## bcc columbium
DFT-PBEsol results
crystallographic density D_x: 8.834 g cm⁻³
⟨d_NN⟩: 2.831 Å
lattice parameter a: 3.269 Å
Nb-site bond length averaged over the 8 nearest neighbours: 2.831 Å
expt.: density = 8.6 g/cm³ (fibre), a = 3.301 Å (cubic)

## spinel LiTi2O4 (Fd-3m), +1.5% biaxial strain in the (001) plane
DFT-PBE results
crystallographic density D_x: 3.628 g cm⁻³
⟨d_NN⟩: 2.009 Å
minimum first-shell coordination distance d_min of O: 2.005 Å
distance from oxygen to the furthest atom in its first coordination sphere: 2.030 Å
strain perpendicular to the (001) plane: -1.456 %

## CoMnPd (P3m1, no. 156)
DFT-PBE results
crystallographic density D_x: 8.960 g cm⁻³
⟨d_NN⟩: 2.547 Å
lattice parameter a: 4.203 Å
lattice parameter c: 2.668 Å
Pd-site bond length averaged over the 14 nearest neighbours: 2.767 Å

## Li2O6PTa (R3, no. 146)
DFT-PBE results
crystallographic density D_x: 5.354 g cm⁻³
⟨d_NN⟩: 1.823 Å
lattice parameter a: 4.967 Å
lattice parameter c: 14.01 Å
P-site bond length averaged over the 6 nearest neighbours: 1.744 Å

## CoCuSn2Zr2 (P3m1, no. 156)
DFT-PBEsol results
crystallographic density D_x: 8.273 g cm⁻³
⟨d_NN⟩: 2.625 Å
lattice parameter a: 4.317 Å
lattice parameter c: 6.746 Å
average distance from the Zr site to the atoms in its nearest-neighbour shell: 3.019 Å

## K2SnF4 (I4/mmm)
DFT-PBEsol results
crystallographic density D_x: 3.115 g cm⁻³
⟨d_NN⟩: 2.363 Å
lattice parameter a: 4.654 Å
lattice parameter c: 13.43 Å
Sn-site bond length averaged over the 6 nearest neighbours: 2.322 Å

## Ba3Hf2O9Sn (P4/mmm, no. 123)
DFT-PBEsol results
crystallographic density D_x: 8.055 g cm⁻³
⟨d_NN⟩: 2.236 Å
lattice parameter a: 4.146 Å
lattice parameter c: 12.38 Å
Hf-site bond length averaged over the 6 nearest neighbours: 2.071 Å

## cadmium difluoride (Pnnm, no. 58)
rev-vdW-DF2 results
crystallographic density D_x: 5.361 g cm⁻³
⟨d_NN⟩: 2.223 Å
lattice parameter a: 5.117 Å
unit-cell parameter b: 5.125 Å
lattice parameter c: 3.553 Å
Cd-site bond length averaged over the 2 nearest neighbours: 2.223 Å
expt.: CdF2 (Fm-3m): density = 6.33 g/cm³ (298 K)

## GeSSeSn (R3m, no. 160)
DFT-PBEsol results
crystallographic density D_x: 5.509 g cm⁻³
⟨d_NN⟩: 2.725 Å
lattice parameter a: 3.981 Å
lattice parameter c: 19.93 Å
Ge-site bond length averaged over the 6 nearest neighbours: 2.772 Å

## Ba4O5Pb (I4/mmm, no. 139)
DFT-PBE results
crystallographic density D_x: 6.495 g cm⁻³
⟨d_NN⟩: 2.699 Å
lattice parameter a: 3.931 Å
lattice parameter c: 27.67 Å
Pb-site bond length averaged over the 2 nearest neighbours: 2.647 Å

## pyrochlore AgTaO3 (Fd-3m)
DFT-PBE results
crystallographic density D_x: 7.669 g cm⁻³
⟨d_NN⟩: 2.127 Å
lattice parameter a: 10.53 Å
Ta-site bond length averaged over the 6 nearest neighbours: 1.989 Å
expt.: AgTaO3 (perovskite type): density = 9.244 g/cm³ (X-ray cell volume)

## palladium monogermanide (P6_3/mmc, no. 194), initially NiAs-type
DFT-PBE results
crystallographic density D_x: 8.612 g cm⁻³
⟨d_NN⟩: 2.585 Å
lattice parameter a: 3.699 Å
lattice parameter c: 5.828 Å
minimum Pd–neighbor distance d_min: 2.585 Å

## Ge3Hf3N8 (R3, no. 146)
DFT-PBE results
crystallographic density D_x: 7.536 g cm⁻³
⟨d_NN⟩: 1.909 Å
lattice parameter a: 10.12 Å
lattice parameter c: 6.447 Å
Hf-site bond length averaged over the 4 nearest neighbours: 2.036 Å

## Ba2InO6Sb (R-3, no. 148)
DFT-PBEsol results
crystallographic density D_x: 7.069 g cm⁻³
lattice parameter a: 5.866 Å
lattice parameter c: 14.36 Å
In-site bond length averaged over the 6 nearest neighbours: 2.151 Å
expt.: Ba2InO6Sb (tetragonal): density = 7.33 g/cm³

## SeTeW (R3m, no. 160)
PBE+D3(BJ) results
crystallographic density D_x: 9.845 g cm⁻³
⟨d_NN⟩: 2.601 Å
lattice parameter a: 3.389 Å
lattice parameter c: 19.86 Å
W-site bond length averaged over the 6 nearest neighbours: 2.629 Å

## MoNi3Pt2Si6 (P4mm, no. 99)
DFT-PBEsol results
crystallographic density D_x: 8.906 g cm⁻³
⟨d_NN⟩: 2.361 Å
lattice parameter a: 3.235 Å
lattice parameter c: 14.80 Å
Mo-site bond length averaged over the 6 nearest neighbours: 2.559 Å

## GeSb2S4 (R-3m)
rVV10 results
crystallographic density D_x: 4.514 g cm⁻³
⟨d_NN⟩: 2.581 Å
lattice parameter a: 3.553 Å
lattice parameter c: 44.87 Å
S-site bond length averaged over the 6 nearest neighbours: 2.997 Å

## Li4N2Pb (I4_1/amd, no. 141)
DFT-PBEsol results
crystallographic density D_x: 4.574 g cm⁻³
⟨d_NN⟩: 2.054 Å
lattice parameter a: 3.784 Å
lattice parameter c: 26.67 Å
Pb-site bond length averaged over the 6 nearest neighbours: 2.688 Å

## Ruddlesden-Popper distrontium titanate (I4/mmm, no. 139)
DFT-PBE results
crystallographic density D_x: 4.881 g cm⁻³
⟨d_NN⟩: 2.126 Å
lattice parameter a: 3.926 Å
lattice parameter c: 12.68 Å
Ti-site bond length averaged over the 6 nearest neighbours: 1.977 Å
expt.: density = 4.7 g/cm³, a = 3.884, c = 12.589 Å (295 K, powder XRD)

## BN (Fm-3m)
DFT-PBEsol results
crystallographic density D_x: 3.899 g cm⁻³
⟨d_NN⟩: 1.742 Å
lattice parameter a: 3.484 Å
minimum B–neighbor distance d_min: 1.742 Å
expt.: BN (cubic (c-BN), F-43m): density = 3.49 g/cm³

## KSn2 (Fd-3m, no. 227)
DFT-r2SCAN results
crystallographic density D_x: 4.910 g cm⁻³
⟨d_NN⟩: 3.394 Å
lattice parameter a: 9.078 Å
Sn-site bond length averaged over the 6 nearest neighbours: 3.210 Å

## Ga2SeS (P3m1), P3m1 order with 17% unlike pairs
PBE+D3(BJ) results
crystallographic density D_x: 4.506 g cm⁻³
⟨d_NN⟩: 2.417 Å
lattice parameter a: 3.694 Å
lattice parameter c: 31.24 Å

## zinc(II) fluoride (P6_222, no. 180)
DFT-PBEsol results
crystallographic density D_x: 2.538 g cm⁻³
⟨d_NN⟩: 1.900 Å
lattice parameter a: 5.967 Å
lattice parameter c: 6.580 Å
Zn-site bond length averaged over the 4 nearest neighbours: 1.900 Å
expt.: ZnF2 (P42/mnm): density = 4.95 g/cm³ (298 K)

## nickel monoarsenide (P6_3/mmc, no. 194), hexagonal wurtzite as starting point
DFT-PBEsol results
crystallographic density D_x: 6.717 g cm⁻³
⟨d_NN⟩: 2.300 Å
lattice parameter a: 3.983 Å
lattice parameter c: 4.808 Å
minimum Ni–neighbor distance d_min: 2.300 Å
expt.: density = 7.77 g/cm³ (NiAs type, X-ray density), a = 3.6, c = 5.01 Å (NiAs type)